First-principles data

compound, symmetry, system, theory, result, experimental value
α-cristobalite SiO2, "P41212, #92", -, HSE06, calculated minimum direct band gap 7.397 eV; hole effective mass mh* harmonically averaged over directions 1.772 m_e, "SiO2 (P42/mnm): optical gap = 8.75 eV (single crystal, 290 K, optical absorption threshold)"
Cd2HgZnTe4, "Cm, #8", under +1.5% shear between [001] and [010], HSE06, calculated minimum direct band gap 1.107 eV; E_strained − E_unstrained 0.446 meV atom⁻¹; shear stress component 0.281 GPa, -
WMoAs2Br2, P3m1, +1% biaxial strain in the (0001) plane, vdW-DF, calculated minimum direct band gap 0.870 eV, -
Cs2NaScCl6 double perovskite, Fm-3m, -, HSE06, calculated minimum direct band gap 5.566 eV, -
SrLa2Te2F4, "I4/mmm, #139", uniaxial strain ε = +1% along [001], HSE06, calculated minimum direct band gap 1.367 eV, -
CTe2, Pbcn, at 1 GPa, GW (G0W0 from HSE06), calculated minimum direct band gap 1.592 eV, -
CS2, "Pa-3, #205", -, r2SCAN+rVV10, calculated minimum direct band gap 3.467 eV, -
FrK2Au3Sb2, "R-3m, #166", -, HSE06, calculated minimum direct band gap 1.479 eV, -
Ga3Al5Sb7As, "R3m, #160", -, GW (G0W0 from r2SCAN), calculated minimum direct band gap 0.967 eV, -
Sn3P4, "P-43m, #215", -, HSE06, calculated minimum direct band gap 1.573 eV; optical transition energy (median) 4.459 eV, -
Zr4Pt4SnGeSi2, "Pm, #6", "+2.4% uniaxial deformation along [001], cell otherwise fixed", r2SCAN+D3(BJ)-ATM+SOC, calculated minimum direct band gap 1.082 eV, -
Au2CdGeS4, "Pmn21, #31", same cell size and shape as Ag2CdGeS4, TASK, calculated minimum direct band gap 2.195 eV, -
C11H20N2O3, "P1, #1", -, DD-r2SCANH, calculated minimum direct band gap 8.826 eV, -
Bi2TeO6, "Aea2, #41", (001) plane strained biaxially by -0.75%, BEEF-vdW, calculated minimum direct band gap 1.638 eV, -
PbCdF4, "P4/mmm, #123", at 20 GPa, HSE06, calculated minimum direct band gap 5.421 eV, -
Pb3ZnSSe3, "Amm2, #38", at 0.5 GPa, GW (G0W0 from HSE06), calculated minimum direct band gap 0.994 eV, -
ordered SnS0.2Te0.8, "R-3m, #166", -, TASK, calculated minimum direct band gap 0.414 eV, -
In4Al3P5As2, R3m, -, r²SCAN, calculated minimum direct band gap 1.381 eV, -
C5H5Cl3Ti, "P21/m, #11", at 2 GPa, r²SCAN, calculated minimum direct band gap 2.761 eV, -
Sc6SeTe8, P3m1, +1% biaxial strain in the (0001) plane, HSE06, calculated minimum direct band gap 1.892 eV, -
In2Si2O7, "P21/m, #11", "+1.5% uniaxial deformation along [100], cell otherwise fixed", HSE06, calculated minimum direct band gap 4.278 eV, -
MgLa2SiO6, "R-3, #148", (0001) plane strained biaxially by -2.4%, AM05, calculated minimum direct band gap 3.898 eV, -
famatinite-type In0.75Ga0.25As, "I-42m, #121", "+3% uniaxial deformation along [001], cell otherwise fixed", HSE06, calculated minimum direct band gap 0.301 eV, "unstrained In0.75Ga0.25As (alloy, F-43m): band gap = 0.57 eV (12 K, band-to-band photoluminescence peak)"
V2MoO8, "Cmm2, #35", uniaxial strain ε = -1.5% along [100], HSE06, calculated minimum direct band gap 2.623 eV, -
Zn2CdSe3, "Cmc21, #36", -, evGW0@r2SCAN, calculated minimum direct band gap 2.293 eV, -
Mg3Zn3S4Se2, "P3m1, #156", uniaxial strain ε = +2% along [1-100], HSE06, "calculated minimum direct band gap 2.989 eV; hole effective mass mh* harmonically averaged over directions 0.505 m_e; E_strained − E_unstrained 1.818 meV atom⁻¹; σ (uniaxial, tension positive) 1.378 GPa", -
N, "P21, #4", at 1 GPa, HSE06+D3, calculated minimum direct band gap 9.426 eV, "N2 (Pa-3): optical gap = 8.5 eV (film, 6 K, VUV absorption)"
Mg2ZnHgSSe3, "Pm, #6", at 2 GPa, HSE06, calculated minimum direct band gap 1.949 eV; hole effective mass mh* harmonically averaged over directions 0.378 m_e, -
ZrP2O6F2, P-3m1, -, mBJ, calculated minimum direct band gap 5.407 eV, -
tetragonal CaTiO3, I4/mcm, -, CAM-B3LYP, calculated minimum direct band gap 6.882 eV, "CaTiO3 (orthorhombic perovskite, Pnma): smallest direct gap = 3.5 eV (Gamma-Gamma, approximate)"
Ba2GaO3Br, "P4/nmm, #129", same cell size and shape as Ba2InO3Br, r²SCAN, calculated minimum direct band gap 2.020 eV, -
HfTiO4, Pm, on the lattice of HfZrO4, HSEsol, calculated minimum direct band gap 4.047 eV; hole effective mass mh* harmonically averaged over directions 1.175 m_e, -